Calculated properties

| Compound | Symmetry | Case | Method | Remark | Result | lab value |
|---|---|---|---|---|---|---|
| GeSi5N8 | Pm | +3% uniaxial strain along [010], other dimensions held | PET-OMAD-S (machine-learned potential) | - | energy relative to the unstrained structure 13.62 meV atom⁻¹; uniaxial stress (tension positive) 13.27 GPa | - |
| Zn4HfSnO8 | P2/m | - | SevenNet-l3i5 (machine-learned potential) | - | formation enthalpy -1.88 eV/atom | - |
| In3GaTeSe3 | P3m1 | at 0.5 GPa | LDA | - | calculated energy gap 0.00 eV | - |
| Ta₃Nb₅N₈ (tantalum niobium nitride) | P3m1 | uniaxially strained by +0.5% along [0001] | PBEsol | - | volume per atom 10.7 Å³ per atom | - |
| Li3YBr6 | Fm-3m | - | MACE-MPA-0 (machine-learned potential) | - | volume per atom 33.2 Å³ per atom | - |
| AgCuIn₂Se₄ (silver copper indium selenide) | C2 | - | PBEsol+D3(BJ) | - | calculated energy gap 0.00 eV | AgCuIn2Se4 (alloy, I-42d): band gap = 1.09 eV (film, 300 K, optical transmission) |
| SnGeSi2O8 | C2/m | - | HSE06@PBE | - | calculated energy gap 4.51 eV | - |
| Ge5 Si4 Sn1 | I-4 | uniaxially strained by +1.6% along [001] | AM05+SOC | - | calculated lowest direct bandgap 0.960 eV | - |
| Bi2 Ge1 Te4 | - | 2D slab | HSE06 | - | calculated energy gap 1.38 eV | - |
| CoMgCr₄O₈ (cobalt magnesium chromium oxide) | F-43m | - | PET-OMat-S (machine-learned potential) | not the ground state | volume per atom 10.9 Å³ per atom | - |
| orthorhombic tridymite (silica) | C222₁ | under biaxial strain of +1.2% in the (001) plane | PBEsol | - | calculated lowest direct bandgap 5.519 eV | unstrained SiO2 (P42/mnm): optical gap = 8.75 eV (single crystal, 290 K, optical absorption threshold) |
| GaLuO₃ (gallium lutetium oxide) | R-3 | - | PBEsol | doubtful | calculated energy gap 3.71 eV | - |
| C1 Hf1 Sn1 Ta1 | Pmm2 | - | optB88-vdW | doubtful: it includes the strain energy of another functional's geometry | formation enthalpy 0.57 eV/atom | - |
| RuNi | P4/mmm | +1.5% uniaxial strain along [100] | PBEsol | - | lowest ω_opt(Γ) (< 0 if imaginary) 185.6 cm^-1 | - |
| InAlN₂ (indium aluminum nitride) | Cm | - | PBEsol | - | unit-cell parameter a 12.30 Å; b lattice parameter 3.298 Å; length of lattice vector c 7.816 Å; crystal density 5.521 g/cm3; nearest-neighbor distance averaged over all atoms 1.955 Å; lattice angle β of the conventional cell 104.8 ° | - |
| Li3PO4 | Pnma | - | PBEsol | - | unit-cell parameter a 10.48 Å; b lattice parameter 6.104 Å; length of lattice vector c 4.918 Å; crystal density 2.445 g/cm3; nearest-neighbor distance averaged over all atoms 1.691 Å; minimum first-shell distance around O 1.549 Å | a = 10.461, b = 6.111, c = 4.921 Å (diffraction, on the paper's own axes), density = 2.45 g/cm³ (orthorhombic (S1_2)) |
| Ge1 Si6 Sn1 | P-42m | - | r²SCANh | - | calculated lowest direct bandgap 0.763 eV | - |
| diamond cubic tin | - | - | CHGNet 0.3.0 (machine-learned potential) | - | volume per atom 36.9 Å³ per atom | volume = 34.19 Å³/atom (diffraction) |
| 2H-aluminum phosphide | - | applied [11-20]–[0001] shear of +2.25% | HSE06 | - | calculated lowest direct bandgap 3.243 eV | unstrained AlP (zincblende, F-43m): smallest direct gap = 3.63 eV (at zone centre, extrapolated to 0 K) |
| ScInN2 | R-3m | - | GW (G0W0 from PBE) | - | calculated lowest direct bandgap 3.007 eV | - |
| potassium chromium disulfide | R-3m | under biaxial strain of -2.4% in the (0001) plane | r2SCAN | - | highest spin moment of any atom 3.057 μ_B; energy relative to the unstrained structure 10.66 meV atom⁻¹; avg. in-plane stress (+ = tension) -3.537 GPa | unstrained KCrS2 (R-3m): ordered moment = 3.04 μB (powder, for Cr, neutron diffraction) |
| K2 O6 Sb1 Ta1 | P4/mmm | - | PBEsol | - | average electron effective mass 0.24 m₀ | - |
| palladium thiophosphate | P-3m1 | uniaxially strained by +3% along [1-100] | PBE+D3(BJ) | - | volume per atom 22.6 Å³ per atom | unstrained Pd3P2S8 (P-3m1): volume = 22.54 Å³/atom (diffraction) |
| CsCl-type ScAg | - | - | PBEsol | - | bulk modulus K 92 GPa | - |
| InSc₅N₆ (indium scandium nitride) | P-6m2 | - | MACE-MPA-0 (machine-learned potential) | - | formation enthalpy -1.52 eV/atom | - |
| InGa₂AlO₆ (indium gallium aluminum oxide) | R3 | under biaxial strain of -2.4% in the (0001) plane | PBEsol | - | lowest ω_opt(Γ) (< 0 if imaginary) 152.4 cm^-1; average ε_∞ 4.144; polarization-averaged long-wavelength refractive index 2.036; linear birefringence (e-ray index minus o-ray index) 0.002 | - |
| Mn6SbFeO12 | Cm | - | r2SCAN | - | calculated k-mesh bandgap (can be wider than the actual bandgap, values under 0.1 eV given as 0) 0.00 eV | - |
| Zn2HfSnO6 | R3 | - | PBEsol | without LO-TO splitting | highest optical phonon frequency at Γ 720 cm^-1 | - |
| wurtzite zinc telluride | - | +3% (0001) biaxial strain, out-of-plane dimension fixed | PBEsol | - | nearest-neighbor distance averaged over all atoms 2.664 Å; minimum first-shell distance around Te 2.664 Å; longest Te bond length in the first coordination shell 2.687 Å | - |
| La₂FeAlO₆ (lanthanum iron aluminum oxide) | R-3 | - | PET-OMat-S (machine-learned potential) | without LO-TO splitting | highest optical phonon frequency at Γ 597 cm^-1 | - |
| Pt3In2 | P63/mmc | - | LAK | doubtful | near-Fermi-level density of states (DOS, window half-width ≈ 0.4 eV) 0.232 states/eV per atom | - |
| Au₄InAgSn₆ intermetallic | P3m1 | - | PET-OMat-S (machine-learned potential) | - | formation enthalpy -0.11 eV/atom | - |